Computed values

1. NbNiIrPt (Pmmm): MS-B86bl DOS near E$_F$ (about ±0.2 eV) 0.374 states/eV per atom, mean Fermi velocity ⟨v$_F$⟩ 3.547 10⁵ m/s
2. VAu7 (Fm-3m): DFT (LDA) DOS near E$_F$ (about ±0.2 eV) 0.730 states/eV per atom, spin polarization ratio near the Fermi energy 44.08 %, largest atomic spin magnetic moment 2.410 μB
3. LuB$_2$C$_2$ (I4/mcm, #140): DFT (PBEsol) DOS near E$_F$ (about ±0.2 eV) 0.163 states/eV per atom, Hill shear modulus 119.4 GPa, polycrystalline Young's modulus (Hill) 296.4 GPa, elastic stiffness coefficient c$_{11}$ 540.8 GPa, elastic stiffness coefficient c$_{12}$ 260.1 GPa, elastic stiffness coefficient c$_{13}$ 34.44 GPa
4. PtNi (R$\bar{3}$m, #166), -1% (11$\bar{2}$0) biaxial strain: r²SCAN+rVV10 DOS near E$_F$ (about ±0.2 eV) 0.637 states/eV per atom, mean Fermi velocity ⟨v$_F$⟩ 5.373 10⁵ m/s, spin polarization ratio near the Fermi energy -45.81 %, largest atomic spin magnetic moment 0.963 μB, energy difference ΔE with respect to the unstrained lattice 3.566 meV/atom, mean in-plane stress σ$_∥$ (positive = tensile) -4.286 GPa; vs experiment: unstrained Ni0.5Pt0.5 (alloy, Fm-3m): ordered moment 0.28 μB (for Ni, magnetic diffuse neutron scattering)
5. CuNb5 (Cmmm): hybrid DFT (HSE06) DOS near E$_F$ (about ±0.2 eV) 0.635 states/eV per atom, Hill shear modulus 43.24 GPa, polycrystalline Young's modulus (Hill) 120.0 GPa, Poisson's ratio ν$_H$ in the Hill approximation 0.387, polycrystalline longitudinal elastic wave velocity v$_l$ 5.236 km s⁻¹, polycrystalline transverse sound velocity 2.246 km s⁻¹
6. Zr2Cd (P63/mmc): vdW-DF-cx DOS near E$_F$ (about ±0.2 eV) 1.516 states/eV per atom
7. CsRbCd$_2$Bi$_2$ (P4mm, #99), lattice parameters set to CsRbMg$_2$Bi$_2$ values: optB88-vdW DOS near E$_F$ (about ±0.2 eV) 0.135 states/eV per atom
8. Ti3Nb3Pt2 (Pmm2): SOGGA DOS near E$_F$ (about ±0.2 eV) 0.662 states/eV per atom